Computed values

| formula | symmetry | system | functional | remark | result | experiment |
|---|---|---|---|---|---|---|
| LiScVO4 | Imma | - | DFT (r2SCAN) | - | largest spin moment on one atom 0.940 μB | - |
| hübnerite (manganese tungstate) | - | moments aligned ferromagnetically | DFT (PBEsol) | - | largest spin moment on one atom 4.309 μB | MnWO4 (wolframite, monoclinic P2/c): ordered moment 4.5 μB (for Mn, 9 K, neutron diffraction) |
| NiSnBr6 | R3 | - | LDA (VWN) | - | largest spin moment on one atom 1.324 μB | - |
| Cu2NiMn3O8 | R-3m | - | DFT (r2SCAN) | - | largest spin moment on one atom 3.280 μB | - |
| InCr3O4Cl4 | - | nanosheet, -0.75% in-plane biaxial strain | DFT (PBE) | - | largest spin moment on one atom 3.092 μB | - |
| vanadium monoselenide | Cmcm | +3% (001) biaxial strain | hybrid DFT (HSE06) | - | largest spin moment on one atom 2.376 μB | - |
| Rb2FeP2O7 | P-421m | - | PBE+U | - | largest spin moment on one atom 3.740 μB | - |
| spinel cobalt(II,III) oxide | - | - | DFT (PBEsol) | not the ground state | largest spin moment on one atom 2.159 μB | ordered moment 3.25 μB (for Co, 4.2 K, Co2+ site) |
| Ce2NbVO8 | I-4 | - | DFT (r2SCAN) | - | largest spin moment on one atom 0.764 μB | - |
| RbNaNiF4 | I4mm | in the KNaNiF4 lattice | DFT (PBEsol) | - | largest spin moment on one atom 1.697 μB | - |
| Ca2ScFe3O8 | P4/mmm | - | PBE+U | - | largest spin moment on one atom 4.160 μB | - |
| chromium(III) chloride | - | nanosheet, +3% in-plane biaxial strain | MS2 | - | largest spin moment on one atom 2.708 μB | - |
| Zn2NiO3 | P-3m1 | -2% (0001) biaxial strain | DFT-LDA | - | largest spin moment on one atom 1.477 μB | - |
| Cr2Te3 | R-3 | +3.6% uniaxial strain along [0001], other dimensions held | DFT (PBEsol) | - | largest spin moment on one atom 2.857 μB; energy relative to the unstrained cell 5.768 meV/atom; uniaxial stress, positive in tension 2.146 GPa | Cr2Te3 (P-31c): ordered moment 2.78 μB (for Cr, the largest of three Cr sites, by neutron scattering, on a single crystal) |
| CaYCr2O6 | Pmn21 | - | PBE+U | - | largest spin moment on one atom 2.610 μB | - |
| Cs2MnTe2 | Ibam | - | TASK | - | largest spin moment on one atom 4.463 μB | - |